DFT-PBEsol run on trigonal BeZnS2 [P3m1, No. 156], +2% uniaxial strain along [0001], other dimensions held finished: calculated minimum direct band gap = 2.932 eV
DFT-PBEsol run on O3-NaRhO2 [R-3m, No. 166], +1% biaxial strain in the (11-20) plane finished: calculated minimum direct band gap = 1.309 eV; vs measured: unstrained NaRhO2 (R-3m): band gap 1.8 eV (298 K, UV-vis diffuse reflectance)